As measured, unstrained LaGaO3 (high-temperature, LaAlO3 type, R-3c) has a = 5.579, c = 13.54 Å (high-temperature phase, hexagonal axes). As measured, unstrained LaGaO3 (perovskite, Pnma) has a density of 7.208 g/cm³ (from unit-cell volume). We ran r2SCAN meta-GGA on rhombohedral perovskite lanthanum gallate (+2.4% equibiaxial strain in (0001)) and found that its lattice constant a is 5.664 Å, its lattice constant c is 13.16 Å, its density is 6.995 g/cm³, its mean distance to the nearest neighbour is 2.094 Å, its shortest distance from La to its first shell of neighbours is 2.454 Å and its longest distance from La to its first shell of neighbours is 2.454 Å. Experimentally, KN3 (I4/mcm) has a = 6.073, c = 7.144 Å (tetragonal, single crystal, 298 K, single-crystal X-ray diffraction) and a density of 2.045 g/cm³. We ran r2SCAN meta-GGA on tetragonal potassium azide and found that its lattice constant a is 6.100 Å, its lattice constant c is 7.016 Å, its density is 2.064 g/cm³, its mean distance to the nearest neighbour is 1.619 Å, its shortest distance from N to its first shell of neighbours is 1.176 Å and its longest distance from N to its first shell of neighbours is 1.176 Å. When ZrBa2Li2S5 (space group C2/m, monoclinic) (+1% equibiaxial strain in (001)) is calculated with r2SCAN meta-GGA, the lattice constant a is 13.79 Å, the lattice constant b is 4.068 Å, the lattice constant c is 9.646 Å, the density is 3.778 g/cm³, the mean distance to the nearest neighbour is 2.554 Å and the shortest distance from Zr to its first shell of neighbours is 2.534 Å. We ran HSE06 hybrid DFT on ordered In0.75Al0.25Sb0.5As0.5 (space group C2, monoclinic) (under an applied pressure of 0.5 GPa) and found that its lattice constant a is 13.79 Å, its lattice constant b is 6.212 Å, its lattice constant c is 6.205 Å, its density is 5.332 g/cm³, its mean distance to the nearest neighbour is 2.588 Å and its shortest distance from As to its first shell of neighbours is 2.475 Å. We ran r2SCAN meta-GGA on CsK2InCl6 (space group R3) and found that its lattice constant a is 7.718 Å, its lattice constant c is 20.14 Å, its density is 2.583 g/cm³, its mean distance to the nearest neighbour is 2.736 Å, its shortest distance from K to its first shell of neighbours is 3.058 Å and its longest distance from K to its first shell of neighbours is 3.266 Å. As measured, Cu2ZnSnS4 (I-4) has a = 5.434, c = 10.838 Å (single crystal, off-stoichiometric, Cu/(Zn+Sn)=0.99, Zn/Sn=0.90) and a density of 4.49 g/cm³ (tetragonal, directly measured density). When Cu2ZnSnS4 (space group I-4) is calculated with r2SCAN meta-GGA, the lattice constant a is 5.414 Å, the lattice constant c is 10.82 Å, the density is 4.601 g/cm³, the mean distance to the nearest neighbour is 2.322 Å and the shortest distance from Sn to another atom is 2.439 Å. When SnHfO4 (space group Cmmm, orthorhombic) (-1.5% equibiaxial strain in (001)) is calculated with r2SCAN meta-GGA, the lattice constant a is 6.667 Å, the lattice constant b is 6.717 Å, the lattice constant c is 3.231 Å, the density is 8.291 g/cm³, the mean distance to the nearest neighbour is 2.046 Å and the shortest distance from Sn to its first shell of neighbours is 2.038 Å. We ran r2SCAN+rVV10 on Ge3S5Te (space group P31m, trigonal) and found that its lattice constant a is 6.056 Å, its lattice constant c is 6.086 Å, its density is 4.345 g/cm³, its mean distance to the nearest neighbour is 2.419 Å and its mean distance from Ge to its 6 nearest neighbours is 2.475 Å. As measured, AlAs (F-43m) has a density of 3.79 g/cm³ (298 K). We ran GGA-PBEsol on NiAs-type aluminum arsenide and found that its lattice constant a is 3.738 Å, its lattice constant c is 5.949 Å, its density is 4.700 g/cm³ and its mean distance to the nearest neighbour is 2.621 Å. We ran r2SCAN meta-GGA on CdZnMg4S6 (space group C2/m, monoclinic) and found that its lattice constant a is 19.18 Å, its lattice constant b is 3.698 Å, its lattice constant c is 6.415 Å, its density is 3.618 g/cm³, its mean distance to the nearest neighbour is 2.596 Å and its β of the conventional cell is 109.5 °. When AlIrNiTi (space group F-43m, cubic) (under an applied pressure of 8 GPa) is calculated with r2SCAN meta-GGA, the lattice constant a is 5.930 Å, the density is 10.37 g/cm³, the mean distance to the nearest neighbour is 2.568 Å and the mean distance from the Ir site to its 8 nearest neighbours is 2.568 Å. In experiments on PtMo (Pmma), a = 4.475, b = 2.729, c = 4.914 Å (on the paper's own axes). In experiments on unstrained PtMo (phase not stated), the density is 15.7 g/cm³ (approximate). When AuCd-type PtMo (-2.4% equibiaxial strain in (010)) is calculated with r2SCAN meta-GGA, the lattice constant a is 4.368 Å, the lattice constant b is 2.782 Å, the lattice constant c is 4.835 Å, the density is 16.45 g/cm³, the mean distance to the nearest neighbour is 2.704 Å and the shortest distance from Pt to its first shell of neighbours is 2.711 Å.